Calculated properties

MACE-MPA-0 (machine-learned potential) predicts that Bi1 Br6 K1 Na2 (space group R3, No. 146) (under biaxial strain of +1.6% in the (0001) plane) (remark: without LO-TO splitting) has a highest zone-center phonon frequency of 154 cm⁻¹.
DD-RSH-CAM gives rhombohedral alite (tricalcium silicate) (under biaxial strain of -1.2% in the (10-10) plane) a calculated smallest direct gap of 6.714 eV.
r²SCAN predicts that Br3 Cs1 K2 (space group P-3m1, No. 164) has a lowest optical phonon at the zone centre (negative if imaginary) of 46.97 cm⁻¹.
DD-RSH-CAM gives Al3 Ga1 N4 (space group Amm2, No. 38) ([100] axis strained uniaxially by -1%) a calculated smallest direct gap of 5.276 eV. Measurements on Al0.75Ga0.25N (alloy, wurtzite, P63mc) find a band gap of 5.25 eV (film, 300 K, deep-UV photoluminescence).
r²SCAN predicts that Br6 Ca1 La1 Na1 (space group P3, No. 143) (under biaxial strain of -2.25% in the (11-20) plane) has a lowest optical phonon at the zone centre (negative if imaginary) of 44.26 cm⁻¹, a mean electronic relative permittivity of 3.856 and a long-wavelength refractive index (mean over directions) of 1.964.
r2SCAN+D3(BJ) gives Al2 Ga1 In1 Se3 Te1 (space group Cm, No. 8) a density of 4.521 g/cm³, a mean distance to the nearest neighbour of 2.492 Å, a lattice constant a of 17.16 Å, a lattice constant b of 3.877 Å, a lattice constant c of 6.721 Å and a β of the conventional cell of 97.92 °.
PBEsol gives Cs1 I3 Rb2 (space group P-3m1, No. 164) a bulk modulus of 11 GPa.
SevenNet-0 (machine-learned potential) gives Nb1 O6 Pb2 Zr1 (space group R3m, No. 160) a formation energy of -2.19 eV per atom.
r²SCAN gives Ga3AlP2As2 (space group Pmm2) a lattice constant a of 3.936 Å, a lattice constant b of 3.936 Å, a lattice constant c of 11.11 Å, a density of 4.321 g/cm³, a mean distance to the nearest neighbour of 2.395 Å and a shortest distance from Ga to its first shell of neighbours of 2.380 Å.
AM05 predicts that Mg2 Se1 Te3 Zn2 (space group P-4m2, No. 115) (remark: doubtful: it includes the strain energy of another functional's geometry) has a formation energy of -0.63 eV per atom.
PBEsol gives Br3 In1 Mg1 (space group Pm-3m, No. 221) a mean electronic relative permittivity of 4.699, a long-wavelength refractive index (mean over directions) of 2.168 and a birefringence (extraordinary less ordinary index) of 0.000.
LDA predicts that Au3 C6 Li2 Na1 (space group R32, No. 155) has a bulk modulus of 59 GPa.
PET-OMat-S (machine-learned potential) gives Mn2 Ta1 (space group I4/mmm, No. 139) (remark: without LO-TO splitting) a highest zone-center phonon frequency of 244 cm⁻¹.
r²SCAN predicts that Ni1 P3 Si2 (space group Imm2, No. 44) ([100] axis strained uniaxially by +3%) has a lattice constant a of 3.613 Å, a lattice constant b of 11.07 Å, a lattice constant c of 5.215 Å, a density of 3.308 g/cm³, a mean distance to the nearest neighbour of 2.210 Å and a shortest distance from P to its first shell of neighbours of 2.184 Å. Experimentally, Ni1 P3 Si2 (Imm2) has a = 3.505, b = 11.071, c = 5.307 Å (X-ray diffraction, on the paper's own axes).
EAM (force field) predicts that PtPd6Cu (space group Fm-3m) (remark: without LO-TO splitting) has a highest zone-center phonon frequency of 234 cm⁻¹.
HSE06 predicts that S2 Sc2 Te1 (space group Immm, No. 71) has a calculated smallest direct gap of 2.195 eV.
PBEsol predicts that Al1 Nb6 Ta1 (space group Cmmm, No. 65) has a volume of 17.3 Å³ per atom.
HSE06 predicts that In4Al3P4Sb3 (space group R3m) has a calculated band gap of 0.27 eV.
PBEsol+D3(BJ) gives As3 Cs2 K2 Mg4 Sb1 (space group I4mm, No. 107) (under biaxial strain of +1.5% in the (001) plane) a volume of 28.7 Å³ per atom.
r2SCAN+D3(BJ)-ATM predicts that S3 Se3 Si1 Sn2 (space group P3m1, No. 156) (remark: without LO-TO splitting) has a highest zone-center phonon frequency of 462 cm⁻¹.
r²SCAN gives Cs2SeCl4Br2 (space group I4/mmm) a mean electron effective mass of 0.58 electron masses.
PBEsol predicts that Ag1 Cu2 Ti1 (space group I-4m2, No. 119) (remark: without LO-TO splitting) has a highest zone-center phonon frequency of 260 cm⁻¹.
r²SCAN gives ScAlO3 (space group R3c) (remark: doubtful) a mean electron effective mass of 2.77 electron masses.
r²SCAN gives Br1 Cl2 Cu2 Hg1 I1 (space group P1, No. 1) a hole mass (harmonic mean over directions) of 1.236 m_e, a highest zone-centre vibration of the computed cell of 239.3 cm⁻¹ and an energy of mixing from Cu2HgBr3I and Cu2HgCl3I in the P1 structure of -1.067 meV/atom.